Simulation summary

With revPBE+D3, we obtain for hexagonal Hg3AsS4Br (space group P63mc, no. 186) an a of 7.500 Å and a c-axis length of 8.917 Å. Experiment gives it a = 7.437, c = 9.347 Å (single crystal, 293 K, single-crystal X-ray diffraction).
Calculations on hexagonal CeCo3B2 (space group P6/mmm, no. 191) with vdW-DF2 yield an a of 5.162 Å and a c-axis length of 3.082 Å. When it is measured, a = 5.061 Å (298 K).
Calculations on α-TiAu with r2SCAN-L yield an a of 3.334 Å and a c-axis length of 6.149 Å. Experiment gives TiAu (P4/nmm) a = 3.335, c = 6.028 Å.
With vdW-DF-cx, we obtain for Ga4SnS7 (space group Pc) an a of 7.246 Å, a b lattice parameter of 6.349 Å, a c-axis length of 12.402 Å and a beta of 106.80 degrees. In the lab, it shows a = 7.269, b = 6.361, c = 12.408 Å (293 K, X-ray diffraction, on the paper's own axes).
Calculations on alpha-tricadmium diarsenide (space group I41/acd, no. 142) with rev-vdW-DF2 yield an a of 12.744 Å and a c-axis length of 25.743 Å. Experiment gives it a = 12.6, c = 25.4 Å (tetragonal).
With LDA, we obtain for Pb3O4 (space group P42/mbc) an a of 8.700 Å and a c-axis length of 6.601 Å. In the lab, it shows a = 8.8, c = 6.56 Å (minium).
Calculations on tetragonal CsPb2Br5 with RPBE yield an a of 8.956 Å and a c-axis length of 17.047 Å. In experiments on it, a = 8.48, c = 15.25 Å (body-centered tetragonal, 300 K).
With GGA-PBEsol, we obtain for rhombohedral dibismuth tritelluride an a of 4.380 Å and a c-axis length of 30.711 Å. Experimentally, it has a = 4.38, c = 30.36 Å (trigonal, layered).
Calculations on Cs2Hg3I8 (space group Cm) with r2SCAN+rVV10 yield an a of 7.370 Å, a b lattice parameter of 21.858 Å, a c-axis length of 7.665 Å and a beta of 110.16 degrees.
With revPBE+D3, we obtain for rhombohedral Na3Sn2ClF6 (space group R-3c, no. 167) an a of 5.790 Å and a c-axis length of 43.217 Å. Experiment gives it a = 5.741, c = 43.503 Å (296 K, X-ray diffraction).
With SCAN, we obtain for monoclinic BiVO2(SeO3)2 (space group P21/c, no. 14) an a of 6.814 Å, a b lattice parameter of 7.118 Å, a c-axis length of 27.232 Å and a beta of 90.30 degrees.
With vdW-DF2, we obtain for orthorhombic caesium lead bromide (remark: it relaxed far from the starting structure) an a of 8.742 Å, a b lattice parameter of 12.060 Å and a c-axis length of 8.193 Å. Experiment gives it a = 5.874 Å (perovskite, on the paper's own axes).